Compound, Space group, Theory, Remark, Result, expt.
orthorhombic Li2PdP2O7, Imma, DFT-HSE06, -, calculated smallest valence-to-conduction band separation at the same k-point 2.98 eV; calculated E_g^SOC 2.96 eV, -
orthorhombic KCe2Cl4F3, Cmmm, DFT-HSE06, -, calculated smallest valence-to-conduction band separation at the same k-point 4.71 eV, -
triclinic Zn3(AsO4)2·4H2O, P-1, DFT-HSE06, -, calculated smallest valence-to-conduction band separation at the same k-point 5.24 eV; calculated E_g^SOC 5.19 eV, -
rhombohedral K4RaU3O12, R-3m, DFT-HSE06, -, calculated smallest valence-to-conduction band separation at the same k-point 4.04 eV; calculated E_g^SOC 3.28 eV; calculated smallest direct gap including spin–orbit coupling (SOC) 3.28 eV, -
monoclinic C4H8O2S2, P2_1/c, r²SCAN+rVV10, -, calculated smallest valence-to-conduction band separation at the same k-point 4.73 eV, -
tetragonal Tl2VF4, I4/mmm, r²SCAN+U, -, calculated smallest valence-to-conduction band separation at the same k-point 0.84 eV; calculated E_g^SOC 0.63 eV, -
orthorhombic K2CaI2Br2, Immm, DFT-HSE06, -, calculated smallest valence-to-conduction band separation at the same k-point 4.09 eV; calculated E_g^SOC 3.92 eV; calculated smallest direct gap including spin–orbit coupling (SOC) 3.92 eV, -
BaPr2CoS5, I4/mcm, DFT-HSE06, 4f levels left out, calculated smallest valence-to-conduction band separation at the same k-point 2.29 eV, -
rhombohedral sodium lanthanum sulfide, R-3m, DFT-HSE06, -, calculated smallest valence-to-conduction band separation at the same k-point 3.81 eV; calculated E_g^SOC 3.33 eV, -
monoclinic Pu2HBr3, C2/m, DFT-HSE06, -, calculated smallest valence-to-conduction band separation at the same k-point 0.16 eV, -
cubic LiAg3HfS4, P-43m, DFT-r2SCAN, -, calculated smallest valence-to-conduction band separation at the same k-point 2.17 eV; calculated E_g^SOC 1.78 eV, -
orthorhombic FrLi3Cl4, Cmcm, DFT-HSE06, -, calculated smallest valence-to-conduction band separation at the same k-point 6.55 eV; calculated E_g^SOC 6.49 eV; calculated smallest direct gap including spin–orbit coupling (SOC) 6.49 eV, -
orthorhombic CuS3Br, Pmna, DFT-HSE06, -, calculated smallest valence-to-conduction band separation at the same k-point 2.71 eV; calculated E_g^SOC 2.47 eV, -
orthorhombic Cu2MgSe2, Pnnm, DFT-HSE06, -, calculated smallest valence-to-conduction band separation at the same k-point 1.12 eV; calculated E_g^SOC 1.08 eV, -
monoclinic silver ferrite, C2/c, DFT-HSE06, -, calculated smallest valence-to-conduction band separation at the same k-point 2.34 eV, "AgFeO2 (3-layer polytype, R-3m): optical gap 1.82 eV (powder, diffuse reflectance)"
monoclinic SnI2O6F2, P2_1, DFT-HSE06, -, calculated smallest valence-to-conduction band separation at the same k-point 5.05 eV; calculated E_g^SOC 4.92 eV; calculated smallest direct gap including spin–orbit coupling (SOC) 5.01 eV, band gap 4.08 eV
orthorhombic NaAuPo, Pnma, r²SCAN+rVV10, -, calculated smallest valence-to-conduction band separation at the same k-point 1.32 eV; calculated E_g^SOC 0.90 eV, -
orthorhombic Sr4Nb2O9, Immm, DFT-HSE06, -, calculated smallest valence-to-conduction band separation at the same k-point 4.36 eV; calculated E_g^SOC 4.35 eV, -
YCl2, R3m, DFT-HSE06, -, calculated smallest valence-to-conduction band separation at the same k-point 1.78 eV, -
orthorhombic RaCuTe2O7, Ama2, DFT-HSE06, -, calculated smallest valence-to-conduction band separation at the same k-point 3.73 eV; calculated E_g^SOC 3.62 eV, -
rhombohedral CaCdAsH, R-3m, DFT-HSE06, -, calculated smallest valence-to-conduction band separation at the same k-point 1.93 eV; calculated E_g^SOC 1.56 eV, -
monoclinic EuGe2I6, C2/m, DFT-HSE06, -, calculated smallest valence-to-conduction band separation at the same k-point 2.24 eV, -
monoclinic KB21H18, C2, DFT-HSE06, -, calculated smallest valence-to-conduction band separation at the same k-point 5.44 eV; calculated E_g^SOC 5.42 eV, -
monoclinic magnesium tungstate, -, GW (G0W0 from r²SCAN), -, calculated smallest valence-to-conduction band separation at the same k-point 5.44 eV; QP weight at the VBM 0.76; Z factor at the conduction band edge 0.80; calculated E_g^SOC 5.39 eV; calculated smallest direct gap including spin–orbit coupling (SOC) 5.42 eV, "band gap 4.06 eV (wolframite, direct, optical absorption), optical gap 4.17 eV (at an unstated temperature, by ultraviolet–visible spectroscopy, on a sample made by solid-state reaction)"